Simulation summary

According to r2SCAN+rVV10, CsZn4As3 (P4/mmm) has a volume per atom of 22.7 Å^3/atom. Measurements on CsZn4As3 (P4/mmm) find a volume of 23.08 Å³/atom (200 K, diffraction). According to GGA-PBE, Ta₃V₂Si₃C (#193) has a volume per atom of 13.5 Å^3/atom. According to r²SCAN, Mn12Ge4N3 (P4/m) has a volume per atom of 13.0 Å^3/atom. At the GGA-PBE level, CaBe₆ (#221) shows a volume per atom of 16.8 Å^3/atom.